Simulation summary

| crystal | space group | system | method | remark | result | expt. |
|---|---|---|---|---|---|---|
| LuOBiS2 | P4/nmm | - | rev-vdW-DF2 | - | atomic volume 21 A^3/atom | - |
| monoclinic ordered Mg₀.₅Cd₀.₅Se | Cm | Br substituting for Se (site 5 of 6), site fraction 1/18 | r2SCAN | - | unit cell dimension a 15.87 Å; lattice constant b 4.307 Å; unit-cell edge length c 10.22 Å; average of the 4 shortest interatomic distances from the doping site 2.859 Å; volume change per atom 1.871 % | - |
| Hf2CoNi6 | C2/m | - | BLYP | doubtful: it includes the strain energy of another functional's geometry | formation energy -0.4 eV/atom | - |
| hexagonal Co₅Al (10-10) | P-62m | film thickness 3.7 Å | HSE06 | doubtful: it includes the strain energy of another functional's geometry | specific surface energy 1.8 J/m2 | - |
| orthorhombic Ba₃PbO₄ | Amm2 | - | rev-vdW-DF2 | - | calculated bandgap 1.9 eV | - |
| orthorhombic Ga₄NP₂Sb | Pmm2 | neutral Ga vacancy (next to 4 P), supercell size: 32 atoms | HSE06 | - | density of states within about 0.4 eV of the Fermi energy 0.112 states/eV per atom | - |
| orthorhombic Au₅Ag (010) | Cmmm | film thickness 12.4 Å | PBEsol | doubtful | vacuum work function 5.1 eV | - |
| orthorhombic Hf₃NiGe₂ | Pnma | - | MACE-MPA-0 (machine-learned potential) | - | lowest Γ-point phonon frequency excluding acoustic modes (imaginary reported as negative) 44.98 cm⁻¹ | - |
| cubic MgZrIrAl (110) | F-43m | film thickness 6.8 Å | PET-MAD-S 1.6 (machine-learned potential) | - | specific surface energy 1.3 J/m2 | - |
| hexagonal Hf₆MnSn₂ | P-62m | Bi substituting for Sn, site fraction 1/6 | LDA | - | density of states within about 0.4 eV of the Fermi energy 0.917 states/eV per atom | - |
| hexagonal gallium(II) telluride | P6₃/mmc | Bi substituting for Ga, site fraction 1/16 | rVV10 | - | unit cell dimension a 4.189 Å; unit-cell edge length c 17.04 Å; average of the 4 shortest interatomic distances from the doping site 3.001 Å; volume change per atom 1.772 % | - |
| orthorhombic SrPdGa₄ | Cmcm | - | SOGGA11 | - | density of states within about 0.4 eV of the Fermi energy 0.387 states/eV per atom | - |
| rhombohedral ordered Ga₀.₇₅Al₀.₂₅As | R3m | Pb substituting for Al (site 2 of 2), site fraction 1/6 | HSE12s | doubtful: differences from other cells or methods may come from unequal k-meshes, smearings or other settings | calculated largest E_g near the Fermi energy 0.797 eV; total magnetic moment per cell 1 Bohr magnetons; largest atomic spin magnetic moment 0.104 Bohr magnetons | Ga0.75Al0.25As (alloy, F-43m): band gap = 1.81 eV (film, 300 K, direct, reflectivity) |
| Hf2CoAu | P21/m | - | LDA | - | density of states within about 0.2 eV of the Fermi energy 0.579 states/eV per atom | - |
| YZrSe3 | P21/m | (010) surface, 5.7 Å film | PBEsol | - | specific surface energy 0.9 J/m2 | - |
| hexagonal Zr₃Ir₂PdAl₃ | P-62m | - | TM | - | R(589 nm) 59.27 %; n(589 nm) 3.775; extinction coefficient at 589 nm 3.778; n(193 nm) 1.274; extinction coefficient at 193 nm 2.142 | - |
| cubic MgZrAuAg | F-43m | Nb substituting for Zr, site fraction 1/8 | PET-OMat-S (machine-learned potential) | - | energy of substitution 1.4 eV | - |
| hexagonal yttrium disilicide | - | Sb substituting for Si, site fraction 1/24 | HSE06 | - | density of states within about 0.4 eV of the Fermi energy 0.430 states/eV per atom | - |
| rhombohedral GeAs₂Te₄ | R-3m | Au substituting for Ge, site fraction 1/4 | HSE06 | doubtful: it includes the strain energy of another functional's geometry | energy of substitution 0.5 eV | - |
| tetragonal Mg₄AgGa₅ | P4/mmm | - | PET-OMat-S (machine-learned potential) | - | formation energy -0.1 eV/atom | - |
| rhombohedral SrMg₂Rh (11-20) | R3m | film thickness 11.5 Å | HISS | doubtful: it includes the strain energy of another functional's geometry | specific surface energy 0.7 J/m2 | - |
| Pt3In2 | P63/mmc | Mg substituting for In (site 1 of 3), 1 in 16 | r²SCAN+rVV10 | - | density of states within about 0.4 eV of the Fermi energy 0.244 states/eV per atom | - |
| rhombohedral Ga₅N₂As₂Sb | R3m | - | PBEsol | - | atomic volume 19 A^3/atom | - |
| chalcopyrite silver gallium telluride | - | As substituting for Te, As doping level: 6.25% | r2SCAN | - | calculated largest E_g near the Fermi energy 0.698 eV; calculated HOMO-LUMO gap 0.000 eV | undoped AgGaTe2 (I-42d): band gap = 1.32 eV |
| tetragonal ordered Sc₂Te₀.₇₅S₀.₂₅ | I4mm | - | r2SCAN | - | density of states within about 0.4 eV of the Fermi energy 0.777 states/eV per atom | - |
| hexagonal La₂NiCuGe₂ (11-20) | P-6m2 | film thickness 6.2 Å | r²SCAN+rVV10 | - | density of states within about 0.2 eV of the Fermi energy 0.805 states/eV per atom | - |
| orthorhombic LaO₃ | Cmcm | - | PBEsol | - | atomic volume 13 A^3/atom | - |
| trigonal ordered Ga₀.₅Al₀.₅P | P3m1 | Pb substituting for Al (site 3 of 4), site fraction 1/16 | LDA | doubtful: it includes the strain energy of another functional's geometry | energy of substitution 2.6 eV | - |
| monoclinic SrLiBiTe₃ | P2₁/m | - | PBEsol | - | formation energy -0.9 eV/atom | - |
| rhombohedral CoPt₂Cu (11-20) | R3m | film thickness 5.3 Å | PBEsol | - | specific surface energy 2.3 J/m2 | - |
| orthorhombic InGaPSb | Pmm2 | neutral Sb-on-Ga antisite defect (next to 2 P and 2 Sb), 32-atom supercell, referenced to the pure elements | r²SCAN+SOC | doubtful: it includes the strain energy of another functional's geometry | ΔE_f 1.6 eV | - |
| orthorhombic copper germanium selenide | Imm2 | Pb substituting for Ge, site fraction 1/5 | PBEsol | doubtful: it relaxed to a cell whose proportions differ from the given one's by over 8% | density of states within about 0.4 eV of the Fermi energy 0.264 states/eV per atom | - |